formula & space group & method & cell volume per atom [Å3/atom] & measured \\
\hline
In2CuAsSe2 & I-4m2, #119 & r2SCAN+rVV10 & 25.5 & - \\
Sc3AsSe2 & Immm, #71 & r2SCAN & 20.5 & - \\
Mg2HgZn2Se5 & I-4m2 & r2SCANh & 25.3 & - \\
AlCr3C2 & P63/mmc, #194 & r2SCAN & 10.9 & - \\
BaGe2O5 & C2/c, #15 & r2SCAN & 16.7 & - \\
ZrS5 & Cmcm, #63 & rev-vdW-DF2 & 22.2 & - \\
wolframite-type MoMnO4 & - & r2SCANh & 11.3 & MoMnO4 (C2/m): volume = 14.23 Å³/atom (diffraction) \\
Ga5Dy3O12 garnet & - & r2SCAN & 11.5 & volume = 11.65 Å³/atom (300 K, diffraction) \\